First-principles data

ZrNiAl (P-62m)
functional: r2SCAN
density of electronic states g(E) within roughly 0.4 eV on either side of the Fermi level: 0.500 states/eV per atom

SnTi3O8 (P3m1)
functional: MACE-MPA-0+D3(BJ) (machine-learned potential)
V/N: 25.9 Å^3/atom

InGa₂AlO₆ (R3)
functional: HSE06@PBE
computed maximum gap around the Fermi energy: 4.004 eV
computed E_gap (HOMO-LUMO): 4.004 eV

TiIrO₄(010) surface (Cmmm), 13.0-Å-thick slab
functional: PW91
remark: doubtful: it includes the strain energy of another functional's geometry
surface energy per unit area: 0.88 J/m²

Sn2Si3C4Ge (Cm), N substituting for C (site 4 of 4), 1 in 12
functional: r2SCAN+SOC
remark: doubtful: it includes the strain energy of another functional's geometry
ΔE_sub: -0.21 eV

Sn2ZnO3 (C2/m)
functional: r2SCAN
V/N: 16.2 Å^3/atom

Ta₂NbN₃(10-10) surface (P-62c), 13.6-Å-thick slab
functional: LDA
work function Φ: 4.55 eV

Zr₂TiNb₃ (P-6m2)
functional: PET-OMAD-S (machine-learned potential)
V/N: 18.7 Å^3/atom

h-MgO (P63/mmc), (11-20) surface, 5.3 Å film
functional: HSE06@PBE
ionization energy: 6.64 eV
experiment: MgO (Fm-3m): ionisation energy = 6.7 eV (MIES)

WMo3C4 (Imm2), Nb substituting for W, 1 in 4
functional: PBEsol
density of electronic states g(E) within roughly 0.4 eV on either side of the Fermi level: 0.238 states/eV per atom

GeSb(001) surface (Fm-3m), 5.7-Å-thick slab
functional: LDA
density of electronic states g(E) within roughly 0.2 eV on either side of the Fermi level: 0.366 states/eV per atom

rhombohedral WS₂
functional: r2SCAN+D3(BJ)
V/N: 18.0 Å^3/atom
experiment: volume = 17.74 Å³/atom (diffraction)